Calculated properties

Compound & Space group & Case & Method & Remark & Result & experimental value \\
\hline
silver bromide AgBr & F4̄3m & - & GFN1-xTB (tight binding) & - & G_VRH 5.60 GPa; polycrystalline Young's modulus (Hill) 16.00 GPa; E − E_rocksalt -71.60 meV atom⁻¹; polycrystalline Poisson's ratio ν (Hill average) 0.429; polycrystalline longitudinal sound velocity 3.022 km s⁻¹; polycrystalline transverse sound velocity 1.066 km s⁻¹ & AgBr (Fm-3m): Young's modulus 25.3 GPa, Poisson's ratio 0.399, longitudinal speed of sound 2.9 km/s; AgBr (rocksalt, Fm-3m): shear modulus 9 GPa \\
ordered Sn₀.₁₂₅Si₀.₃₇₅Ge₀.₅ & P4̄m2 & +1.6% uniaxial strain parallel to [001] & PBE & - & lattice constant a 4.044 Å; c lattice constant 11.70 Å; ρ_calc 4.284 g/cc; ⟨d_NN⟩ 2.473 Å; shortest Ge–neighbor distance in the first coordination shell 2.446 Å; maximum distance from Ge to its first-shell neighbors 2.629 Å & - \\
ZrSiC₂ & P6₃mc & - & WC & - & enthalpy of formation 0.00 eV/atom & - \\
magnesium cadmium zinc sulfide MgCdZn₂S₄ & Pm & -1.5% isotropic strain within the (001) plane & PET-MAD-S 1.6 (machine-learned potential) & - & strain energy per atom 3.280 meV atom⁻¹; average of the two in-plane principal stresses (tension taken as positive) -1.622 GPa & - \\
marcasite-type FeSe₂ & - & - & PBE+D3(BJ) & - & computed energy gap 0.39 eV & band gap 1.0 eV (orthorhombic) \\
Mn2PCl & P3m1 & spins ferromagnetic & LDA & - & density of states within about 0.2 eV of the Fermi energy 0.863 states/eV per atom; average band velocity magnitude at E_F 1.196 10⁵ m/s; spin polarization near E_F -52.79 %; largest local magnetic moment (spin contribution) 3.453 μ_B & - \\
Ga₂Al₇P₃As₆ & Cm & -1.5% uniaxial strain parallel to [100] & PBE+D3(BJ) & - & computed direct band gap 1.697 eV & - \\
hafnium titanium zirconium oxide HfTiZr₂O₈ & I4̄2m & +1.5% axial strain along [001] at fixed cross-section & r2SCAN & - & effective mass of electrons 2.98 m0 & - \\
CoVS4 & Cmmm & - & LDA & - & density of states within about 0.2 eV of the Fermi energy 0.640 states/eV per atom & - \\
InGaAsSb & Pmm2 & - & MACE-MPA-0 (machine-learned potential) & - & cell volume per atom 29.8 A^3/atom & - \\
HfZrGe2O8 & I-4 & -2% biaxial strain in the (001) plane & MACE-MPA-0+D3(BJ) (machine-learned potential) & - & cell volume per atom 10.3 A^3/atom & - \\
Mo₄S₄SeTe₃ & P3m1 & +1.5% shear deformation between [112̄0] and [11̄00] & PBE+D3(BJ) & - & ⟨d_NN⟩ 2.515 Å; shortest Se–neighbor distance in the first coordination shell 2.531 Å; maximum distance from Se to its first-shell neighbors 2.542 Å & - \\
ruthenium niobium oxide RuNbO₄ & Cmmm & -2.4% uniaxial strain parallel to [010] & PBE & - & computed energy gap 0.00 eV & - \\
MoReS4 & P-3m1 & at 2 GPa & PBE+D3(BJ) & - & density of states within about 0.4 eV of the Fermi energy 0.434 states/eV per atom & - \\
lithium lutetium chloride Li₂LuCl₅ & I4/m & -2.25% axial strain along [110] at fixed cross-section & HSE06@PBE & - & computed direct band gap 6.367 eV & - \\
Na₂TeO₃ & Pma2 & +1.5% uniaxial strain parallel to [100] & PBEsol & - & hole eff. mass (directional harmonic avg.) 1.768 m0; strain energy per atom 0.943 meV atom⁻¹; uniaxial normal stress (compression negative) 1.257 GPa & - \\
ruthenium platinum nickel germanide Ru₂PtNiGe₄ & Pm & - & MACE-MPA-0 (machine-learned potential) & - & cell volume per atom 15.2 A^3/atom & - \\
In2AlP3 & P-3m1 & P-3m1 order with 33% unlike pairs & LDA & - & computed energy gap 0.00 eV & - \\
Al₃PN₂ & Cmc2₁ & -3% uniaxial strain parallel to [001] & PBE & - & lattice constant a 10.28 Å; b-axis length 5.832 Å; c lattice constant 5.211 Å; ρ_calc 2.975 g/cc; ⟨d_NN⟩ 1.984 Å; shortest N–neighbor distance in the first coordination shell 1.903 Å & - \\
lithium actinium mercury germanide LiAc₄HgGe₂ & R3̄m & - & r2SCAN+rVV10 & - & computed energy gap 0.00 eV & - \\
iron tin silicide Fe₃SnSi & R3m & +2% isotropic strain within the (0001) plane & PET-OMat-S (machine-learned potential) & - & strain energy per atom 9.399 meV atom⁻¹; average of the two in-plane principal stresses (tension taken as positive) 4.930 GPa & - \\
fluorite-type PtAl2 & Fm-3m & - & PBEsol & - & cell volume per atom 17.1 A^3/atom & volume 17.20 Å³/atom (diffraction) \\
21R-SiC & - & - & GFN1-xTB (tight binding) & - & effective mass of electrons 0.59 m0 & SiC (6H, P63mc): electron mass 0.61 m_e \\
AlGa5P6 & Cm & +1% biaxial strain in the (100) plane & HSE06@PBE & - & computed direct band gap 2.310 eV & - \\
intermetallic MnCo₂Pd & P4mm & +3% uniaxial strain parallel to [110] & PBE & - & total magnetic moment per atom 1.86 μ_B/atom & - \\
strontium titanium zirconium oxide SrTi₂ZrO₆ & P4/mmm & - & PBEsol & doubtful & largest local magnetic moment (spin contribution) 0.000 μ_B & - \\
ReMoS₂Te₂ & Pmn2₁ & - & rev-vdW-DF2 & - & enthalpy of formation -0.39 eV/atom & - \\
LiHNb₂O₆ & R3 & - & MACE-MPA-0 (machine-learned potential) & - & lowest Γ-point phonon frequency excluding acoustic modes (imaginary reported as negative) -1350 1/cm & - \\
ordered In₀.₆₂₅Al₀.₃₇₅N & P1 & - & vdW-DF2 & doubtful: it includes the strain energy of another functional's geometry & enthalpy of formation -0.58 eV/atom & - \\
Ge3Si & Pmn21 & +1.5% uniaxial strain along [001], other dimensions held & r2SCAN & - & computed energy gap 0.19 eV & - \\
intermetallic Co₃Cu & C2/m & - & MACE-MPA-0 (machine-learned potential) & - & compression modulus 184 GPa & - \\
InSc2AlO6 & R3 & +1% biaxial strain in the (0001) plane & PBEsol & - & hole eff. mass (directional harmonic avg.) 1.138 m0; average of the two in-plane principal stresses (tension taken as positive) 3.745 GPa & - \\